First-principles data

At the PBE+D3 level, trigonal Cd$_{6}$Te$_{5}$Se [P31m] (+1.6% (0001) biaxial strain) shows an effective mass of electrons of 0.05 mₑ.
At the PBE level, a 2D form of SbInSe$_{2}$Te shows an ionization energy of 5.2 eV.
Experimentally, PbTiO3 (P4mm) at ambient pressure has a volume of 12.63 Å³/atom (diffraction). According to rev-vdW-DF2, cubic PbTiO$_{3}$ [Pm-3m] (pressurized to 5 GPa) has a volume per atom of 12 Å^3/atom.
At the PBEsol level, LaAl2BiO6 [R32] (on the lattice of LaRu2BiO6) shows a calculated smallest valence-to-conduction band gap at the same k-point of 2.106 eV.
At the PET-OMAD-S (machine-learned potential) level, cubic TiV$_{4}$Mo [F-43m] shows a K$_{0}$ of 177 GPa.
At the r²SCAN level, trigonal Se [P3$_{1}$21] (remark: doubtful: it relaxed to a cell whose proportions differ from the given one's by over 8%) shows an effective mass of electrons of 0.28 mₑ.
In experiments on AlP (zincblende, F-43m), the smallest direct gap is 3.58 eV (300 K). At the GW (G₀W₀@PBE) level, wurtzite AlP [P6$_{3}$mc] shows a calculated smallest valence-to-conduction band gap at the same k-point of 3.321 eV.
At the PBE level, SrRuO3 [C2/m] (+2% biaxial strain in the (100) plane) shows a mean density of states in a window of roughly ±0.4 eV centred on E$_{F}$ of 0.624 states/eV per atom, a strain energy of 1.621 meV atom⁻¹ and a half-trace of the in-plane stress tensor (compression negative) of 1.270 GPa.
According to PBEsol, NiHgF3 [Pm-3m] (spins alternating (001) planes) has a magnetic moment per atom of 0.0 μB/atom.
According to GFN1-xTB (tight binding), orthorhombic ordered Si$_{0.5}$Ge$_{0.5}$ [Pmm2] (+1.5% (001) biaxial strain) has a volume per atom of 23 Å^3/atom.
According to PBE, rhombohedral NaLiTa$_{2}$O$_{6}$ [R32] (+3% strain applied along the [1-100] axis) (remark: doubtful) has an effective mass of electrons of 0.55 mₑ.
According to WC, rhombohedral GdInN$_{2}$ [R-3m] (+1% (0001) biaxial strain) has a magnetic moment per atom of 1.8 μB/atom.